First-principles data

Q: What does HSE06 give for Nb3W2Mo3 [Immm] (+1% biaxial strain in the (001) plane)?
A: The density of states within about 0.2 eV of the Fermi level is 0.391 states/eV per atom, the energy relative to the unstrained cell is 3.910 meV/atom and the mean in-plane stress, positive in tension is 3.903 GPa.

Q: What does TPSS give for orthorhombic Mn5Pt [Pmmm]?
A: The density of states within about 0.2 eV of the Fermi level is 0.972 states/eV per atom.

Q: What does HSE06 give for hexagonal MoIr3 [P63/mmc] (-1.5% biaxial strain in the (0001) plane) (remark: doubtful: the average over energy may be far from the value at the Fermi level itself, and can even change the other way)?
A: The density of states within about 0.2 eV of the Fermi level is 0.480 states/eV per atom.

Task: estimate the PBEsol+SOC result for CaNiO2 [P4/mmm] (at 12 GPa).
Answer: density of states within about 0.2 eV of the Fermi level 0.584 states/eV per atom, largest spin moment on one atom 0.306 μB and largest orbital moment on one atom, in size 0.044 μB

Q: What does LDA give for trigonal TaRe2S2Se4 [P3m1]?
A: The density of states within about 0.2 eV of the Fermi level is 0.883 states/eV per atom.

Q: What does AM05 give for Ni3Sn-type Ti3In (-0.5% uniaxial strain along [1-100])?
A: The density of states within about 0.2 eV of the Fermi level is 0.995 states/eV per atom.

In the lab, Ni (Fm-3m) shows an ordered moment of 0.6 μB (for Ni, reduced to saturation at 0 K).
Task: estimate the PBEsol result for Ni.
Answer: density of states within about 0.2 eV of the Fermi level 1.684 states/eV per atom, mean Fermi velocity 2.801 10⁵ m/s, spin polarisation near the Fermi level -80.01 % and largest spin moment on one atom 0.604 μB

Task: estimate the PBEsol+U result for rhombohedral ordered ScTe0.5S0.5 [R-3m] (on the lattice of Y2TeS).
Answer: density of states within about 0.2 eV of the Fermi level 0.534 states/eV per atom and mean Fermi velocity 2.376 10⁵ m/s

Task: estimate the PBEsol result for tetragonal AuCuPS4 [I-4].
Answer: density of states within about 0.2 eV of the Fermi level 0.559 states/eV per atom

Task: estimate the TM result for V2Re7 [P-3m1].
Answer: density of states within about 0.2 eV of the Fermi level 0.800 states/eV per atom

Task: estimate the PBEsol result for Mo4Ru5Al [P4/mmm] (+0.75% shear strain between [100] and [001]).
Answer: density of states within about 0.2 eV of the Fermi level 0.947 states/eV per atom, energy relative to the unstrained cell 0.385 meV/atom and shear stress 1.183 GPa

Q: What does rMGGAC give for NiAs-type NbS [P63/mmc]?
A: The density of states within about 0.2 eV of the Fermi level is 0.640 states/eV per atom and the mean Fermi velocity is 5.700 10⁵ m/s.

Q: What does LDA give for tetragonal CoNiP [P4/nmm] (-3% biaxial strain in the (100) plane) (remark: doubtful: the average over energy may be far from the value at the Fermi level itself, and can even change the other way)?
A: The density of states within about 0.2 eV of the Fermi level is 0.203 states/eV per atom.

Task: estimate the LDA result for tetragonal Hf7Ru [I4/mmm].
Answer: density of states within about 0.2 eV of the Fermi level 1.305 states/eV per atom

Q: What does MVS give for trigonal HfTaSnTe6 [P3m1] (+3% uniaxial strain along [11-20], other dimensions held)?
A: The density of states within about 0.2 eV of the Fermi level is 0.311 states/eV per atom.

Q: What does vdW-DF-C09 give for cubic LaAu5 [F-43m]?
A: The density of states within about 0.2 eV of the Fermi level is 0.486 states/eV per atom, the shear modulus (Hill average) is 44.03 GPa, the Young's modulus (Hill average) is 120.6 GPa, the elastic constant C11 is 207.3 GPa, the elastic constant C12 is 126.4 GPa and the elastic constant C44 is 46.60 GPa.

Task: estimate the r2SCAN result for tetragonal Ba2IrRhNb2F2 [P-4m2] (on the lattice of Ba2IrRhSb2F2).
Answer: density of states within about 0.2 eV of the Fermi level 1.002 states/eV per atom

Q: What does rMS-RPBEl give for trigonal ordered SnS1.5Te0.5 [P3m1] (+3% uniaxial strain along [1-100], other dimensions held)?
A: The density of states within about 0.2 eV of the Fermi level is 0.235 states/eV per atom.

Task: estimate the PBEsol result for tetragonal Cu8Ru [I4/mmm].
Answer: density of states within about 0.2 eV of the Fermi level 0.684 states/eV per atom, shear modulus (Hill average) 54.41 GPa, Young's modulus (Hill average) 148.5 GPa, elastic constant C11 285.8 GPa, elastic constant C12 96.96 GPa and elastic constant C13 165.6 GPa

Q: What does LDA give for orthorhombic ordered CuSn0.5Ge0.5O3 [Pmm2] (-1.5% biaxial strain in the (001) plane)?
A: The density of states within about 0.2 eV of the Fermi level is 0.470 states/eV per atom.

Q: What does PBEsol give for cubic Sc2Ni6B [Fm-3m] (+2.4% uniaxial strain along [110], other dimensions held)?
A: The density of states within about 0.2 eV of the Fermi level is 0.661 states/eV per atom, the energy relative to the unstrained cell is 3.350 meV/atom and the uniaxial stress, positive in tension is 4.232 GPa.

Q: What does SOGGA give for orthorhombic ordered Hf2TiSi0.5Ge1.5 [Amm2]?
A: The density of states within about 0.2 eV of the Fermi level is 0.838 states/eV per atom.

Q: What does vdW-DF3-opt2 give for trigonal TiMoTaC3 [P3m1] (at 16 GPa)?
A: The density of states within about 0.2 eV of the Fermi level is 0.374 states/eV per atom.

Q: What does r2SCAN give for orthorhombic Hf4TiV [Amm2]?
A: The density of states within about 0.2 eV of the Fermi level is 1.124 states/eV per atom, the spin polarisation near the Fermi level is -13.74 % and the largest spin moment on one atom is 2.238 μB.

Task: estimate the PBEsol result for tetragonal Sr2Zn3Ga4Pb [P-4m2].
Answer: density of states within about 0.2 eV of the Fermi level 0.334 states/eV per atom

Q: What does LDA give for tetragonal Fe2NiZnN [P4/mmm]?
A: The density of states within about 0.2 eV of the Fermi level is 0.977 states/eV per atom, the spin polarisation near the Fermi level is -18.61 % and the largest spin moment on one atom is 1.357 μB.

Task: estimate the r2SCAN result for WNi4Al3 [I4/mmm] (on the lattice of WRu4Al3).
Answer: density of states within about 0.2 eV of the Fermi level 0.550 states/eV per atom

Q: What does MS-PBEl give for tetragonal ordered LaPd2Ga0.5Al1.5 [P-4m2] (-2.4% uniaxial strain along [001])?
A: The density of states within about 0.2 eV of the Fermi level is 0.612 states/eV per atom and the uniaxial stress, positive in tension is -1.334 GPa.

Task: estimate the rev-vdW-DF2 result for Ti3HfCN3 [P4/mmm].
Answer: density of states within about 0.2 eV of the Fermi level 0.386 states/eV per atom

Q: What does rSCAN give for tetragonal Sn2GePb [I-42d]?
A: The density of states within about 0.2 eV of the Fermi level is 0.078 states/eV per atom.

Q: What does r2SCAN give for tetragonal Sr2HfNiO6 [P4/mmm] (-2.25% biaxial strain in the (110) plane, other dimensions held) (remark: doubtful: the average over energy may be far from the value at the Fermi level itself, and can even change the other way)?
A: The density of states within about 0.2 eV of the Fermi level is 0.407 states/eV per atom.

Task: estimate the r2SCAN result for oP10-FeB4.
Answer: density of states within about 0.2 eV of the Fermi level 0.355 states/eV per atom